DFT results

When face-centered cubic Pt is calculated with PBEsol, the DOS within ~0.2 eV of EF is 1.764 states/eV per atom, the average Fermi velocity is 4.378 10⁵ m/s, the arithmetic mean of the Voigt and Reuss shear moduli is 64.84 GPa, the VRH Young's modulus is 180.9 GPa, the C11 is 358.3 GPa and the C12 is 253.6 GPa. Measurements on Pt (Fm-3m) find a shear modulus of 63.7 GPa (single crystal, 300 K, inelastic X-ray scattering), a Young's modulus of 168 GPa (fcc), a C11 of 347 GPa (cubic, single crystal, 298 K) and a C12 of 251 GPa (cubic, single crystal, 298 K).
When Ti2Sn (P63/mmc) is calculated with PBEsol, the lattice parameter a is 4.693 Å, the lattice constant c is 5.568 Å, the ρ is 6.707 g/cm3 and the avg. NN distance rNN is 2.734 Å. Measurements on it find a = 4.65 Å (hP6).
When Pd₂AuCuSn (P3m1, #156) is calculated with PBEsol, the V/N is 17.5 Å^3/atom.
We ran PBEsol on AgCl (P6₃mc, #186) and found that its θD from elastic constants is 83.16 K. Measurements on AgCl (Fm-3m) find a Debye temperature of 183 K.
When MgZn2Se2Te (P3m1) is calculated with PBE, the V/N is 26.7 Å^3/atom.
We ran PBEsol on zinc-blende CdTe (F-43m) and found that its V/N is 34.4 Å^3/atom. In experiments on CdTe (F-43m), the volume is 34.01 Å³/atom (diffraction).
We ran PBEsol on NiAl (R-3m) (remark: without LO-TO splitting) and found that its highest phonon wavenumber at q = 0 (without LO–TO splitting) is 374 cm⁻¹.
When β-PdCu is calculated with r2SCAN, the V/N is 13.2 Å^3/atom. When it is measured, the volume is 13.34 Å³/atom (diffraction).
We ran PET-OMAD-S (machine-learned potential) on WSiC₂ (P4̄m2, #115) and found that its V/N is 11.6 Å^3/atom.
We ran PET-OMat-S (machine-learned potential) on GaBP₂ (P3m1, #156) (remark: doubtful) and found that its isotropic average of the lattice thermal conductivity tensor at 300 K is 44.33 W m-1 K-1, its phonon thermal conductivity perpendicular to the c-axis at 300 K is 45.56 W m-1 K-1, its lattice thermal conductivity κL along c at 300 K is 41.87 W m-1 K-1 and its average lattice thermal conductivity of the isotopically pure crystal at 300 K is 46.84 W m-1 K-1.
When Na2Te (Fm-3m) (-3% uniaxial strain along [001]) is calculated with PET-OMat-S (machine-learned potential), the strain energy per atom is 2.228 meV per atom and the stress along the uniaxial loading direction (positive for tension) is -0.765 GPa.
When ZnSiN₂ (R3m, #160) (+3% isotropic strain within the (112̄0) plane) is calculated with PBEsol, the longitudinal sound speed in the polycrystalline material is 7.509 km/s, the transverse elastic wave velocity in the polycrystal is 4.390 km/s and the θD from elastic constants is 654.1 K.
We ran rev-vdW-DF2 on GaAlO₃ (R3m, #160) (+1% isotropic strain within the (0001) plane) (remark: without LO-TO splitting) and found that its highest phonon wavenumber at q = 0 (without LO–TO splitting) is 696 cm⁻¹.
We ran PET-OMAD-S (machine-learned potential) on TaNbMo2 (P4/mmm) and found that its arithmetic mean of the Voigt and Reuss shear moduli is 54.88 GPa, its VRH Young's modulus is 151.4 GPa, its C11 is 319.4 GPa, its C12 is 152.5 GPa, its C13 is 152.5 GPa and its C33 is 321.0 GPa.
When AuGa2 (Fm-3m) (-1.5% biaxial strain in the (001) plane) is calculated with PBEsol (remark: doubtful), the strain energy per atom is 2.046 meV per atom.
When ω-Ti is calculated with PBE (remark: doubtful: it includes the strain energy of another functional's geometry), the total energy relative to the hexagonal close-packed (A3) phase is -5.97 meV per atom.